Simulation summary

W by vdW-DF3-opt2 -> lattice parameter a 3.166 angstrom; vs observed: a = 3.16 Å (bcc, pyrolytic deposit)
K₂Mn(SO₄)₂·2H₂O in #2 by LAK -> lattice parameter a 6.489 angstrom, unit cell dimension b 7.244 angstrom, c 10.697 angstrom, interaxial angle alpha 72.61 °, lattice angle β 74.15 °, lattice angle γ 70.24 °
Nb₅Ge₃ in #140 by r2SCAN+D3 -> lattice parameter a 10.142 angstrom, c 5.105 angstrom; vs observed: a = 10.146, c = 5.136 Å (W5Si3 type)
Sc₅Si₃ in #193 by r2SCAN+rVV10 -> lattice parameter a 7.874 angstrom, c 5.813 angstrom; vs observed: a = 7.861, c = 5.812 Å (Mn5Si3 type)
ZrI3 in Pmmn by optB86b-vdW -> lattice parameter a 6.488 angstrom, unit cell dimension b 12.594 angstrom, c 7.275 angstrom; vs observed: a = 6.679, b = 12.594, c = 7.292 Å (293 K, diffraction, on the paper's own axes)
hcp Ho by OFR2 -> lattice parameter a 3.572 angstrom, c 5.533 angstrom; vs observed: a = 3.56, c = 5.63 Å (hcp (A3))
A15 PbNb₃ by LAK -> lattice parameter a 5.435 angstrom; vs observed: a = 5.333 Å (diffraction)
hexagonal close-packed Tm by rev-vdW-DF2 -> lattice parameter a 3.517 angstrom, c 5.459 angstrom; vs observed: a = 3.538, c = 5.555 Å (hcp)
LuNaS₂ in #166 by HSEsol -> lattice parameter a 3.862 angstrom, c 19.729 angstrom; vs observed: a = 3.887, c = 19.706 Å (diffraction)
baghdadite (ZrCa₃Si₂O₉) by HSE06+D3 -> lattice parameter a 7.316 angstrom, unit cell dimension b 10.091 angstrom, c 10.339 angstrom, lattice angle β 91.09 °
ZrCl₃ in #193 by BEEF-vdW -> lattice parameter a 6.683 angstrom, c 6.092 angstrom; vs observed: a = 6.38 Å (β-TiCl3 type, X-ray diffraction)
AlB2-type UB₂ by r2SCANh -> lattice parameter a 3.085 angstrom, c 4.040 angstrom; vs observed: a = 3.131, c = 3.987 Å (AlB2 type)
CdTm₂S₄ thiospinel by r2SCAN+rVV10 -> lattice parameter a 11.067 angstrom; vs observed: a = 11.1 Å (spinel)
MoAg₂O₄ in #227 by DFT (PBE) -> lattice parameter a 9.431 angstrom; vs observed: a = 9.279 Å (cubic)
C15 Pt₂Ce by MS2 -> lattice parameter a 7.683 angstrom; vs observed: a = 7.71 Å (Cu2Mg type (C15))
B1 BaTe by r2SCANh -> lattice parameter a 7.060 angstrom; vs observed: a = 6.986 Å (NaCl type)
marcasite-type OsAs₂ by vdW-DF2 -> lattice parameter a 5.612 angstrom, unit cell dimension b 6.445 angstrom, c 3.190 angstrom; vs observed: a = 5.412, b = 6.19, c = 3.013 Å (diffraction, on the paper's own axes)
SnGa₄S₇ in #7 by HSE06 hybrid DFT -> lattice parameter a 7.335 angstrom, unit cell dimension b 6.455 angstrom, c 12.573 angstrom, lattice angle β 106.11 °; vs observed: a = 7.269, b = 6.361, c = 12.408 Å (293 K, X-ray diffraction, on the paper's own axes)
gamma-WO₃ by vdW-DF2 (remark: it relaxed far from the starting structure) -> lattice parameter a 7.522 angstrom, unit cell dimension b 7.714 angstrom, c 10.846 angstrom, lattice angle β 133.14 °; vs observed: a = 7.297, b = 7.528, c = 7.68 Å (monoclinic, powder, P21/n setting, XRD Rietveld refinement, on the paper's own axes)
Li2PbGeS4 in I-42m by vdW-DF3-opt2 -> lattice parameter a 6.512 angstrom, c 7.804 angstrom; vs observed: a = 6.522, c = 7.76 Å (tetragonal, 173 K)
AlScO₃ perovskite in #62 by r2SCAN+rVV10 -> lattice parameter a 5.217 angstrom, unit cell dimension b 7.190 angstrom, c 4.918 angstrom; vs observed: a = 5.232, b = 7.204, c = 4.937 Å (diffraction, on the paper's own axes)
IrHo in #221 by rVV10 -> lattice parameter a 3.440 angstrom; vs observed: a = 3.383 Å (diffraction)
L12 Pd₃Fe by vdW-DF2 -> lattice parameter a 4.015 angstrom; vs observed: a = 3.849 Å
cubic SnBaO₃ in #221 by RPBE -> lattice parameter a 4.215 angstrom; vs observed: a = 4.116 Å (cubic perovskite)